DFT results

## hexagonal Laves phase LaOs2
r²SCAN0 results
formation energy: -0.03 eV/atom

## CoFe2O4 in #74
r²SCAN+U, Reuss's bound at 300 K results
bulk modulus: 187 GPa
expt.: CoFe2O4 (Fd-3m): bulk modulus 185.7 GPa (single crystal, from measured single-crystal elastic constants)

## Rb4Ge(P2Se6)2 in #29, geometry: r2SCAN-rVV10
B3LYP results
remark: it relaxed far from the starting structure
calculated least direct gap: 2.55 eV

## Sc2Al in #194
r²SCANh results
formation energy: -0.38 eV/atom

## ilmenite-type NaBiO3, at the r2SCAN geometry
an optimally tuned hybrid with spin-orbit coupling results
calculated band gap: 3.17 eV
expt.: band gap 2.62 eV

## CoBr2 in P-3m1, on the r2SCAN+U+rVV10 structure
LC-ωPBE results
calculated band gap: 8.65 eV
expt.: CoBr2 (P-3m1): band gap 3.0 eV (film, 1 layer, scanning tunnelling spectroscopy)

## Li2EuGeS4 in I-42m
PBE0 results
spin moment of Eu: 6.92 μB

## cubic Laves phase GdPt2
r²SCAN+D3 results
volume: 18.6 Å³/atom
expt.: volume 18.54 Å³/atom (diffraction)

## rock-salt RbH in #225
HSE results
formation energy: -0.18 eV/atom
expt.: formation enthalpy -52.3 kJ/mol (single crystal, 298 K)

## orthoferrite SmFeO3
r²SCANh results
formation energy: -2.88 eV/atom
expt.: formation enthalpy -1367 kJ/mol (compiled experimental thermochemistry)

## 1T-ZrS2 in P-3m1
r²SCAN+D3 results
remark: the highest of several in any direction
LO phonon at Γ: 351 cm⁻¹

## cubic TiH2
HSE results
volume: 7.0 Å³/atom
expt.: volume 7.25 Å³/atom (diffraction)

## 7M weberite Ca2Ta2O7
BLYP results
volume: 13.6 Å³/atom
expt.: Ca2Ta2O7 (Fd-3m): volume 12.67 Å³/atom (diffraction)

## B1 BaO
vdW-DF2 results
volume: 22.8 Å³/atom

## C15 LaRh2 in #227
revTPSS results
lattice constant a: 7.595 Å
expt.: a = 7.64 Å (C15 Cu2Mg type)

## spinel ZnFe2O4 in Fd-3m
HSE results
remark: without LO-TO splitting
highest zone-center phonon frequency: 679 cm-1
expt.: highest zone-centre phonon 647 cm⁻¹ (spinel, 300 K, Raman spectroscopy)

## Rh2VSn in #139
SCAN results
volume: 15.0 Å³/atom
expt.: volume 15.04 Å³/atom (diffraction)

## Na2CdGe2S6 in #9, at the r2SCAN geometry
PBE0 results
calculated band gap: 4.12 eV

## Magnéli phase W10O29
PBE+D3 results
remark: D3 may have made this false
lattice constant a: 12.230 Å
lattice constant b: 3.795 Å
lattice constant c: 23.958 Å
cell angle β: 94.63 degrees
expt.: a = 12.08, b = 3.782, c = 23.62 Å (polycrystal, powder X-ray diffraction, on the paper's own axes)

## YVO4 in #141
RPBE results
remark: the highest polar mode's
TO phonon at Γ: 769 cm⁻¹

## YNi2B2C in I4/mmm
r²SCAN+D3 results
lattice constant a: 3.506 Å
lattice constant c: 10.358 Å
expt.: a = 3.526 Å (298 K)

## AlTi4N3 MAX phase
PBE+D3 results
remark: without LO-TO splitting
highest zone-center phonon frequency: 625 cm-1
expt.: highest zone-centre phonon 596 cm⁻¹ (highest Raman-active mode, E1g, Raman spectroscopy)

## cubic CoO in #225
optB88-vdW results
volume: 9.2 Å³/atom
expt.: volume 9.65 Å³/atom (diffraction)

## La2Zr2O7 pyrochlore
r²SCAN results
elastic constant C33: 282 GPa
elastic constant C44: 93.1 GPa
elastic constant C66: 93.1 GPa

## chalcopyrite CuInSe2
r²SCAN+rVV10 results
bulk modulus: 65 GPa
expt.: bulk modulus 75 GPa

## fluorite-type CoSi2 in Fm-3m
PET-OMat (a learned potential that was trained on PBE), at its own relaxed structure and not DFT's results
formation energy: -0.44 eV/atom
expt.: formation enthalpy -100 kJ/mol

## Ca5(BO3)3F in Cm
optB88-vdW results
lattice constant a: 8.135 Å
lattice constant b: 16.090 Å
lattice constant c: 3.528 Å
cell angle β: 100.64 degrees
expt.: a = 8.129, b = 16.051, c = 3.539 Å (diffraction structure determination, on the paper's own axes)

## MnP-type PdGe in #62
LDA results
lattice constant a: 5.684 Å
lattice constant b: 3.534 Å
lattice constant c: 6.146 Å
expt.: a = 5.782, b = 3.481, c = 6.259 Å (diffraction, on the paper's own axes)

## PbBi2S4 in Pnma
rev-vdW-DF2 results
calculated band gap: 1.06 eV

## ZrSe3 in #11, geometry: r2SCAN-rVV10
r²SCAN0 results
calculated band gap: 1.87 eV
expt.: optical gap 1.2 eV (ZrSe3 type, optical absorption)

## B2 YMg
RPBE results
volume: 28.5 Å³/atom
expt.: volume 27.65 Å³/atom (diffraction)

## Cu3Au-type Pd3Sn
RPBE results
volume: 16.9 Å³/atom
expt.: volume 15.71 Å³/atom (diffraction)